{"compound": "trigonal BeCdZnTe3", "space_group": "P3m1, #156", "method": "DFT (PBEsol)", "elastic Debye temperature [K]": 216.2}
{"compound": "hexagonal TiNbN2", "space_group": "P-6m2, #187", "method": "DFT (PBEsol)", "elastic Debye temperature [K]": 796.1}
{"compound": "fergusonite YNbO4", "method": "PET-OMAD-S (machine-learned potential)", "elastic Debye temperature [K]": 491.6}
{"compound": "Al2AsP", "space_group": "R-3m", "method": "DFT (PBE)", "elastic Debye temperature [K]": 466.1}
{"compound": "tetragonal Sc2GaN3", "space_group": "I4/mmm, #139", "method": "DFT (PBEsol)", "elastic Debye temperature [K]": 789.5}
{"compound": "SiSn", "space_group": "P-6m2", "system": "-1.6% biaxial strain in the (0001) plane", "method": "DFT (PBEsol)", "elastic Debye temperature [K]": 309.4}
{"compound": "rhombohedral ordered Sc0.5In0.5N", "space_group": "R-3m, #166", "method": "DFT (PBEsol)", "elastic Debye temperature [K]": 594.7}
{"compound": "tetragonal TaIrCo2", "space_group": "P4/mmm, #123", "method": "DFT (PBEsol)", "elastic Debye temperature [K]": 453.8}
{"compound": "hexagonal ZnS", "system": "pressure: 10 GPa", "method": "DFT (PBEsol)", "elastic Debye temperature [K]": 334.7, "experimental value": "ZnS (cubic, F-43m) at ambient pressure: Debye temperature 330 K"}
{"compound": "D022-TiGa3", "method": "DFT (PBEsol)", "elastic Debye temperature [K]": 457.6}
{"compound": "cubic YCu", "space_group": "Pm-3m, #221", "method": "DFT (r2SCAN)", "elastic Debye temperature [K]": 296.8, "experimental value": "YCu (Pnma): Debye temperature 260 K (calorimetric, calorimetry 2-80 K)"}
{"compound": "hexagonal BeZnS2", "space_group": "P6_3mc, #186", "method": "DFT (PBEsol)", "elastic Debye temperature [K]": 468.0}